Computed values

Crystal  Symmetry  Case  Functional  Remark  Result  experiment
Ba3Rh(CN)3  P63/m  temperature: 300  DFT-r2SCAN  -  four-phonon scattering rate of heat-carrying phonons normalized to their total rate at 300 K (Boltzmann equation, r2SCAN functional) 31 %; mean free path above which phonons carry half of the heat at 300 K (Boltzmann transport, r²SCAN) 31.6 nm  -
BaPtZn4  P-6m2  -  r2SCAN+rVV10, from the optical spectrum  -  plasma frequency of the Drude term 4.66 eV  -
SnSb2Br2  R-3m  start: r²SCAN  G0W0@r2SCAN  -  min. Eg^dir (G0W0, r2SCAN start) 1.04 eV; difference between the direct and fundamental band gaps (G0W0 from r2SCAN) 0.00 eV  -
Au2SnSb3  R-3  -  r2SCAN+rVV10, from the optical spectrum  -  plasma frequency of the Drude term 4.10 eV  -
Sc2Pt2Sn  P4/mbm  -  r2SCAN+rVV10  -  total magnetic moment per atom 0.00 μ_B/atom  -
LiCl  P63mc  -  time-dependent LDA  -  main EELS peak energy (TDDFT) 20.5 eV  -
fcc CoH  -  -  DFT-r2SCAN  -  site magnetic moment (max.) 1.55 Bohr magnetons; saturation magnetization 0.00 T; FM stabilisation energy against the most favourable competing order -38 meV per magnetic atom  ordered moment 1.3 μB (powder, for Co)
Li2Sr5O5  R3m  -  DFT-r2SCAN  -  mean atomic volume 17.4 Å^3/atom  -
CuTi4N3  P63/mmc  -  DFT-r2SCAN  -  mass density 5.63 g/cm^3; energy relative to competing phases 78 meV per atom; E_coh per atom 6.10 eV per atom; density of states at the Fermi level 0.39 per eV per atom  -
Li2NH  Pnma  -  DFT-r2SCAN  -  mean atomic volume 8.3 Å^3/atom  -
LaFeO4  I41/amd  -  r2SCAN+U  -  mass density 4.76 g/cm^3; energy relative to competing phases 203 meV per atom  -
La2Sn  I4/mcm  -  r2SCAN+rVV10  -  mean atomic volume 34.5 Å^3/atom  -
Ta2MoS6  P3m1  -  rev-vdW-DF2  -  mass density 6.38 g/cm^3; energy relative to competing phases 22 meV per atom; density of states at the Fermi level 0.38 per eV per atom  -
MgBC  P63/mmc  -  DFT-PBEsol  -  mass density 3.00 g/cm^3; density of states at the Fermi level 0.17 per eV per atom  -
LuMgNiIn4  P4/mmm  -  DFT-r2SCAN  -  ΔEf -0.34 eV per atom  -
Li2PdF4  P-1  -  DFT-r2SCAN  -  εs 4.7  -
CuCd2I5  P21/m  -  r2SCAN+rVV10, averaged at 300 K  -  average hole effective mass 1.43 mₑ  -
Ra2Ba2P2O  I4/mmm  -  DFT-r2SCAN  -  computed EP at the smallest direct gap 1.84 eV  -
MgAuGe  F-43m  -  r2SCAN, for the best-conducting or the mean polarisation  -  lowest plasmon energy ħω_p (highest-conductivity or averaged polarization) 2.29 eV  -
Pb3S2I2  R-3m  -  r2SCAN+rVV10  without LO-TO splitting  ω_max(Γ) 230 1/cm  -
KLiO  Cmce  temperature: 300  Boltzmann equation in PET-MAD, on a structure that the potential relaxed and DFT didn't  -  ratio of coherences' conductivity κC to total lattice thermal conductivity at 300 K (Boltzmann equation, machine-learned force field) 22 %; relative weight of the four-phonon channel in the scattering of phonons that carry heat, from MLIP-based Boltzmann transport at 300 K 21 %; thermal-conductivity-weighted median phonon mean free path at 300 K from the BTE with a machine-learning interatomic potential 2.2 nm  -
Be  R-3m  -  r2SCAN+rVV10  -  ΔEf 0.01 eV per atom  -
Y2ZrN3  Immm  -  DFT-r2SCAN  -  total magnetic moment per atom 0.00 μ_B/atom  -
(AsI3)(PI3)  R3  -  r2SCAN+rVV10  -  ΔEf -0.10 eV per atom  -
Ca4Sb3  I-43d  -  DFT-r2SCAN  -  ΔEf -1.18 eV per atom  -
Pd3Be5  P4/mmm  -  DFT-r2SCAN  -  total magnetic moment per atom 0.00 μ_B/atom  -
ZrV2O6F2  C2/m  -  r2SCAN, of the electrons alone, at long wavelengths  -  birefringence 0.331; optical refractive index 1.954  -
HgAuPS4  C2  -  r2SCAN+D4  -  ΔEf -0.18 eV per atom  -
Hf5Se2S13  P21/m  -  a calculation of effective masses (r2SCAN on HSE06+D3's structure, without spin-orbit coupling)  -  lowest hole effective mass in any crystal direction 0.37 mₑ; highest hole effective mass in any crystal direction 2.06 mₑ; energy separation to the next band at the valence band maximum 0.21 eV; smallest energy separation to the next band among states near the valence band maximum 0.00 eV  -
Li5VOF5  C2/m  -  r2SCAN+U  -  site magnetic moment (max.) 2.19 Bohr magnetons; saturation magnetization 0.00 T; FM stabilisation energy against the most favourable competing order -55 meV per magnetic atom  -
PuCl4  I41/amd  -  r2SCAN+rVV10  -  site magnetic moment (max.) 3.95 Bohr magnetons; saturation magnetization 0.36 T; FM stabilisation energy against the most favourable competing order 1 meV per magnetic atom  -
SrIBr  Pnma  temperature: 300  Boltzmann equation in PET-MAD, on a structure that the potential relaxed and DFT didn't  -  ratio of coherences' conductivity κC to total lattice thermal conductivity at 300 K (Boltzmann equation, machine-learned force field) 21 %; relative weight of the four-phonon channel in the scattering of phonons that carry heat, from MLIP-based Boltzmann transport at 300 K 11 %; thermal-conductivity-weighted median phonon mean free path at 300 K from the BTE with a machine-learning interatomic potential 5.3 nm  -